Calculated properties

When Ga substituting for Si (next to 2 Ge, 1 Ir and 5 Ni) in IrNi3GeSi3 (space group Pm) (1 in 12) is calculated with optB88-vdW, the density of states within about 0.4 eV of the Fermi energy is 0.289 states/eV per atom. When PbCdSeTe (space group R3m) is calculated with PET-MAD-S 1.6 (machine-learned potential), the atomic volume is 28.7 Å3/atom. When a freestanding sheet of molybdenum rhenium selenide MoReSe4 (space group Cm) (number of layers: 1) is calculated with PBE+D3(BJ), the mean nearest-neighbor separation is 2.518 Å, the vertical height h between the lowest and highest atoms is 3.609 Å, the length of lattice vector a is 3.207 Å and the cell parameter along the b axis is 5.717 Å. When Pt (space group Fm-3m) is calculated with DFT-PBEsol, the bulk modulus is 293 GPa. In the lab, Pt (Fm-3m) shows a bulk modulus of 277 GPa (fcc). We ran MACE-MPA-0 (machine-learned potential) on the (010) surface of SiGe2N4 (space group P21/m) (film thickness 4.5 Å) and found that its surface energy per unit area is 1.97 J m-2. We ran PBE+D3(BJ) on the neutral selenium vacancy (site 1 of 8) in indium gallium selenide InGa7Se8 (space group P3m1) (calculated in a cell of 48 atoms) and found that its average outward relaxation of the first-neighbor shell around the defect is -0.344 Å and its maximum displacement of a host atom from its unrelaxed position is 0.346 Å. When the (001) surface of palladium nickel silicide PdNiSi2 (space group P21) (film thickness 4.6 Å) is calculated with DFT-r2SCAN, the density of states within about 0.2 eV of the Fermi energy is 0.363 states/eV per atom. When the nickel boride Ni2B (space group I4/mcm) is calculated with DFT-PBE, the density of states within about 0.2 eV of the Fermi energy is 0.629 states/eV per atom. We ran GFN1-xTB (tight binding) on tantalum incorporated on the niobium sublattice in niobium molybdenum selenide NbMoSe4 (space group P-3m1) (Ta doping level: 16.7%) and found that its density of states within about 0.4 eV of the Fermi energy is 0.527 states/eV per atom. When a (11-20)-oriented slab of indium aluminum nitride InAlN2 (thickness ≈ 8 Å, indices referred to the ordered cell, Sc substituted for the outermost In) is calculated with DFT-HSE06, the conduction band minimum below the vacuum level is 2.24 eV. We ran DFT-PBE on the (11-20) surface of In2BAs3 (space group P3m1) (film thickness 8.0 Å) and found that its E_vac − E_VBM is 4.79 eV. When the (111) surface of L12-ordered Fe3Pt (film thickness 6.4 Å) is calculated with WC, the magnetization M is 2.21 Bohr magnetons per atom. We ran HSE06@PBE on AlBN2 (space group P3m1) and found that its calculated widest gap in the density of states around E_F is 5.546 eV and its calculated occupied-unoccupied gap is 5.546 eV. We ran DFT (LDA) on the neutral antimony vacancy (site 2 of 3) in a sheet of BiSb3Te6 (calculated in a cell of 20 atoms) (remark: doubtful) and found that its electron work function is 5.31 eV. When the iridium platinum oxide IrPtO4 (space group P-3m1) (-1.6% biaxial strain in the (0001) plane) is calculated with DFT-r2SCAN, the density of states within about 0.4 eV of the Fermi energy is 0.358 states/eV per atom. When gallium incorporated on the silicon sublattice in strontium aluminum silicide SrAlSi (space group P-6m2) (substitution level 1/8) is calculated with DFT-PBEsol, the density of states within about 0.4 eV of the Fermi energy is 0.389 states/eV per atom. We ran PET-OMat-S (machine-learned potential) on the indium gallium antimonide In2GaSb3 (space group Imm2) and found that its atomic volume is 34.3 Å3/atom. When the (11-20) surface of Zn2SeTe (space group R3m) (6.3 Å film) is calculated with DFT (LDA), the conduction band minimum below the vacuum level is 3.89 eV. We ran r2SCAN+D3(BJ) on a freestanding sheet of gallium sulfide GaS (space group P63mc) (3-layer stack) and found that its hole effective mass (harmonic mean over directions) is 4.824 m_0. When a freestanding sheet of Sb2Se2Te (space group R-3m) (number of layers: 1) is calculated with PBE0@PBE, the conduction band minimum below the vacuum level is 4.12 eV. We ran MACE-MPA-0 (machine-learned potential) on the neutral antimony vacancy in Ni2Zn2SbAs (space group P4mm) (24-site supercell, all Δμ = 0 relative to the elemental phases) and found that its formation energy is 1.41 eV. We ran PBE+D3 on Sn4S6TeSe (space group Cm) and found that its effective mass of electrons is 0.37 m_0. We ran PBE+D3(BJ) on antimony incorporated on the magnesium sublattice in magnesium zinc oxide Mg2ZnO3 (space group P-3m1) (+1.2% biaxial strain in the (0001) plane (cubic {111}), 1 in 8 substituted) and found that its calculated widest gap in the density of states around E_F is 1.444 eV and its calculated occupied-unoccupied gap is 0.000 eV. When alarsite (AlAsO4) is calculated with mBJ, the calculated band gap E_g is 6.29 eV. We ran DFT-PBEsol on the (101) surface of cesium manganese phosphide CsMn2P2 (space group I4/mmm) (film thickness 3.6 Å) and found that its highest spin magnetic moment among all atomic sites is 2.896 μ_B. We ran DFT (LDA) on C14 Laves phase NbFe2 (space group P63/mmc) (remark: doubtful) and found that its magnetization M is 0.13 Bohr magnetons per atom. When a neutral fluorine interstitial defect in hafnium telluride HfTe2 (space group P-3m1) (calculated in a cell of 27 atoms) is calculated with DFT-r2SCAN, the density of states within about 0.4 eV of the Fermi energy is 0.225 states/eV per atom. When iron incorporated on the tungsten sublattice (next to 4 S and 2 Se) in W2S3Se (space group C2/m) (substitution level 1/8) is calculated with r2SCAN+rVV10, the net magnetic moment of the simulation cell (spin only) is 2.005 μ_B and the highest spin magnetic moment among all atomic sites is 2.331 μ_B. We ran revTPSS on HfZr3Se2S6 (space group C2) (remark: doubtful: it includes the strain energy of another functional's geometry) and found that its E_mix (ref. HfZr3S8 and HfZr3Se8, both C222) is 11.90 meV atom⁻¹. When a (110) film of SiO2 (about 12 Å thick, with S for the outermost O) is calculated with DFT-PBEsol, the mean nearest-neighbor separation is 1.789 Å, the vertical height h between the lowest and highest atoms is 12.53 Å and the substituent–host nearest-neighbor distance in the film is 2.094 Å. We ran PET-OMat-S (machine-learned potential) on β-ZrSi and found that its atomic volume is 17.7 Å3/atom. Measurements on it find a volume of 17.49 Å³/atom (diffraction). We ran PBE+D3(BJ) on Hf3S5Se (space group Cm) and found that its average interlayer spacing is 5.820 Å.